{"formula": "ordered Si₀.₅Sn₀.₅", "sg": "Imm2, #44", "xc": "PBE", "density [g/cm³]": 4.156, "mean distance to the nearest neighbour [Å]": 2.502, "lattice constant a [Å]": 4.285, "lattice constant b [Å]": 7.415, "lattice constant c [Å]": 7.384, "mean distance from the Sn site to its 4 nearest neighbours [Å]": 2.692}
{"formula": "Li₂RuAl", "sg": "F-43m, #216", "xc": "PBEsol", "density [g/cm³]": 4.514, "mean distance to the nearest neighbour [Å]": 2.569, "lattice constant a [Å]": 5.933, "mean distance from the Ru site to its 8 nearest neighbours [Å]": 2.569}
{"formula": "Fe₃Sn", "sg": "Fm-3m, #225", "xc": "PBEsol", "density [g/cm³]": 9.122, "mean distance to the nearest neighbour [Å]": 2.567, "lattice constant a [Å]": 5.929, "mean distance from the Fe site to its 8 nearest neighbours [Å]": 2.567}
{"formula": "CdPbS₂", "sg": "Pmmn, #59", "xc": "PBEsol", "density [g/cm³]": 7.006, "mean distance to the nearest neighbour [Å]": 2.728, "lattice constant a [Å]": 3.952, "lattice constant b [Å]": 5.781, "lattice constant c [Å]": 7.961, "mean distance from the Cd site to its 6 nearest neighbours [Å]": 2.751}
{"formula": "VFePd₃Ni₃", "sg": "P-4m2, #115", "xc": "PBEsol", "density [g/cm³]": 10.06, "mean distance to the nearest neighbour [Å]": 2.568, "lattice constant a [Å]": 3.676, "lattice constant c [Å]": 7.357, "mean distance from the V site to its 12 nearest neighbours [Å]": 2.628}
{"formula": "Nb₂GaC MAX phase", "xc": "PBE", "density [g/cm³]": 7.632, "mean distance to the nearest neighbour [Å]": 2.348, "lattice constant a [Å]": 3.143, "lattice constant c [Å]": 13.61, "mean distance from the Ga site to its 12 nearest neighbours [Å]": 2.993, "expt.": "density = 7.73 g/cm³, a = 3.131 Å (Cr2AlC type)"}
{"formula": "LiDySe2", "sg": "R-3m", "xc": "PBEsol", "density [g/cm³]": 6.123, "mean distance to the nearest neighbour [Å]": 2.802, "lattice constant a [Å]": 4.012, "lattice constant c [Å]": 19.11, "mean distance from the Dy site to its 6 nearest neighbours [Å]": 2.830}
{"formula": "Hf₃Ag₃Sn₂", "sg": "P4mm, #99", "xc": "LDA", "density [g/cm³]": 12.04, "mean distance to the nearest neighbour [Å]": 2.875, "lattice constant a [Å]": 4.385, "lattice constant c [Å]": 7.863, "mean distance from the Hf site to its 12 nearest neighbours [Å]": 3.033}
{"formula": "Al₈C₃Ge₃", "sg": "C2/m, #12", "xc": "PBEsol", "density [g/cm³]": 3.533, "mean distance to the nearest neighbour [Å]": 2.096, "lattice constant a [Å]": 20.28, "lattice constant b [Å]": 3.245, "lattice constant c [Å]": 6.848, "β of the conventional cell [°]": 101.5}
{"formula": "ordered W₀.₅Mo₀.₅S₂", "sg": "P-3m1, #164", "xc": "rev-vdW-DF2", "density [g/cm³]": 6.303, "mean distance to the nearest neighbour [Å]": 2.413, "lattice constant a [Å]": 3.168, "lattice constant c [Å]": 24.73, "mean distance from the S site to its 3 nearest neighbours [Å]": 2.413}
{"formula": "PtCaO2", "sg": "R-3m", "xc": "PBEsol", "density [g/cm³]": 7.461, "mean distance to the nearest neighbour [Å]": 1.991, "lattice constant a [Å]": 3.314, "lattice constant c [Å]": 18.75, "mean distance from the Ca site to its 6 nearest neighbours [Å]": 2.274}
{"formula": "NiCoAl", "sg": "F-43m, #216", "case": "-2.25% (001) biaxial strain", "xc": "PBE", "density [g/cm³]": 5.869, "mean distance to the nearest neighbour [Å]": 2.370, "shortest distance from Ni to its first shell of neighbours [Å]": 2.370, "longest distance from Ni to its first shell of neighbours [Å]": 2.370, "strain normal to the (001) plane [%]": 3.406}
{"formula": "ordered BaZr₀.₅Ti₀.₅O₃", "sg": "P4/mmm, #123", "xc": "PBE", "density [g/cm³]": 5.960, "mean distance to the nearest neighbour [Å]": 2.200, "lattice constant a [Å]": 4.153, "lattice constant c [Å]": 8.235, "mean distance from the Ba site to its 12 nearest neighbours [Å]": 2.929}
{"formula": "Pb₂LaVO₆", "sg": "Pmm2, #25", "xc": "PBEsol", "density [g/cm³]": 7.078, "mean distance to the nearest neighbour [Å]": 2.017, "lattice constant a [Å]": 3.894, "lattice constant b [Å]": 7.582, "lattice constant c [Å]": 5.564, "mean distance from the La site to its 5 nearest neighbours [Å]": 2.314}
{"formula": "Sc3NiBC3", "sg": "Cm", "xc": "PBE", "density [g/cm³]": 4.275, "mean distance to the nearest neighbour [Å]": 1.887, "lattice constant a [Å]": 12.99, "lattice constant b [Å]": 3.403, "lattice constant c [Å]": 4.485, "β of the conventional cell [°]": 109.6}
{"formula": "ScAlO₃", "sg": "C2/m, #12", "xc": "PBE", "density [g/cm³]": 3.452, "mean distance to the nearest neighbour [Å]": 1.841, "lattice constant a [Å]": 12.75, "lattice constant b [Å]": 3.139, "lattice constant c [Å]": 5.892, "β of the conventional cell [°]": 101.8, "expt.": "ScAlO3 (perovskite, Pnma): density = 4.28 g/cm³"}
{"formula": "ordered In₀.₂₅Ga₀.₂₅Al₀.₅Sb", "sg": "P1, #1", "case": "P1 chemical order, 50% hetero-pairs", "xc": "PBE", "density [g/cm³]": 4.764, "mean distance to the nearest neighbour [Å]": 2.711, "lattice constant a [Å]": 7.736, "lattice constant b [Å]": 8.947, "lattice constant c [Å]": 8.950}
{"formula": "HInO₂", "sg": "Pmn2₁, #31", "xc": "PBE", "density [g/cm³]": 5.889, "mean distance to the nearest neighbour [Å]": 1.447, "lattice constant a [Å]": 3.336, "lattice constant b [Å]": 4.651, "lattice constant c [Å]": 5.373, "mean distance from the In site to its 6 nearest neighbours [Å]": 2.219, "expt.": "density = 6.25 g/cm³ (X-ray density), a = 3.27, b = 4.56, c = 5.26 Å (diffraction, on the paper's own axes)"}
{"formula": "PtCdSb₃", "sg": "I4mm, #107", "xc": "PBE+D3(BJ)", "density [g/cm³]": 9.789, "mean distance to the nearest neighbour [Å]": 2.866, "lattice constant a [Å]": 3.720, "lattice constant c [Å]": 16.50, "mean distance from the Cd site to its 9 nearest neighbours [Å]": 2.976}
{"formula": "LiInIr₄O₈", "sg": "F-43m, #216", "case": "-2% (001) biaxial strain", "xc": "PBE", "density [g/cm³]": 9.743, "mean distance to the nearest neighbour [Å]": 2.090, "shortest distance from Li to its first shell of neighbours [Å]": 2.150, "longest distance from Li to its first shell of neighbours [Å]": 2.150, "strain normal to the (001) plane [%]": 2.405}
{"formula": "In3GaN4", "sg": "R3m", "xc": "PBEsol", "density [g/cm³]": 6.750, "mean distance to the nearest neighbour [Å]": 2.073, "lattice constant a [Å]": 3.439, "lattice constant c [Å]": 33.87, "mean distance from the N site to its 4 nearest neighbours [Å]": 2.111}
{"formula": "Hg₃S₂Se", "sg": "P-3m1, #164", "xc": "PBE", "density [g/cm³]": 9.119, "mean distance to the nearest neighbour [Å]": 2.813, "lattice constant a [Å]": 3.991, "lattice constant c [Å]": 9.832, "mean distance from the Hg site to its 6 nearest neighbours [Å]": 2.828}
{"formula": "SiC", "sg": "P3m1", "xc": "PBEsol", "density [g/cm³]": 3.101, "mean distance to the nearest neighbour [Å]": 1.807, "lattice constant a [Å]": 2.834, "lattice constant c [Å]": 12.35, "mean distance from the C site to its 4 nearest neighbours [Å]": 1.755, "expt.": "SiC (α (hexagonal), P63mc): density = 3.211 g/cm³"}
{"formula": "ordered AlSb₀.₇₅P₀.₂₅", "sg": "Amm2, #38", "case": "Ima2 atomic arrangement", "xc": "PBEsol", "density [g/cm³]": 3.891, "mean distance to the nearest neighbour [Å]": 2.528, "lattice constant a [Å]": 4.232, "lattice constant b [Å]": 8.481, "lattice constant c [Å]": 11.99}
{"formula": "ordered Si₀.₁₂₅Ge₀.₈₇₅", "sg": "I-42m, #121", "xc": "PBE", "density [g/cm³]": 4.746, "mean distance to the nearest neighbour [Å]": 2.460, "lattice constant a [Å]": 5.726, "lattice constant c [Å]": 11.45, "mean distance from the Si site to its 4 nearest neighbours [Å]": 2.440}
{"formula": "Mo₂Nb₂CN₃", "sg": "P3m1, #156", "xc": "PBE", "density [g/cm³]": 8.405, "mean distance to the nearest neighbour [Å]": 2.201, "lattice constant a [Å]": 2.928, "lattice constant c [Å]": 11.49, "mean distance from the Nb site to its 6 nearest neighbours [Å]": 2.225}
{"formula": "TiPtSi", "sg": "F-43m, #216", "case": "-1% uniaxial deformation along [001]", "xc": "PBE", "density [g/cm³]": 8.803, "mean distance to the nearest neighbour [Å]": 2.551, "shortest distance from Pt to its first shell of neighbours [Å]": 2.551, "longest distance from Pt to its first shell of neighbours [Å]": 2.551, "mean transverse strain [%]": 0.377}
{"formula": "CsInS2", "sg": "I4/mcm", "xc": "r²SCAN", "density [g/cm³]": 4.220, "mean distance to the nearest neighbour [Å]": 2.752, "lattice constant a [Å]": 8.407, "lattice constant c [Å]": 6.945, "mean distance from the Cs site to its 10 nearest neighbours [Å]": 3.600}
{"formula": "cubic perovskite AgMgF₃", "xc": "r²SCAN", "density [g/cm³]": 5.289, "mean distance to the nearest neighbour [Å]": 2.112, "lattice constant a [Å]": 3.902, "mean distance from the Ag site to its 12 nearest neighbours [Å]": 2.759, "expt.": "a = 3.918 Å (powder)"}
{"formula": "Cu3Au-type MnZn₃", "xc": "PBE", "remark": "not the ground state", "density [g/cm³]": 7.534, "mean distance to the nearest neighbour [Å]": 2.695, "lattice constant a [Å]": 3.811, "mean distance from the Mn site to its 12 nearest neighbours [Å]": 2.695, "expt.": "a = 3.86 Å (diffraction)"}
{"formula": "rock-salt SnS", "xc": "PBEsol", "density [g/cm³]": 5.294, "mean distance to the nearest neighbour [Å]": 2.870, "lattice constant a [Å]": 5.740, "shortest distance from Sn to another atom [Å]": 2.870, "expt.": "a = 5.8 Å (NaCl type, 298 K); SnS (herzenbergite, GeS type, Pnma): density = 5.197 g/cm³ (298 K, X-ray diffraction)"}
{"formula": "zinc-blende GaAs", "sg": "F-43m, #216", "case": "+2% (110) biaxial strain", "xc": "PBEsol", "density [g/cm³]": 5.141, "mean distance to the nearest neighbour [Å]": 2.464, "shortest distance from Ga to its first shell of neighbours [Å]": 2.464, "longest distance from Ga to its first shell of neighbours [Å]": 2.488, "strain normal to the (110) plane [%]": -0.984, "expt.": "unstrained GaAs (zincblende, F-43m): density = 5.31 g/cm³ (300 K)"}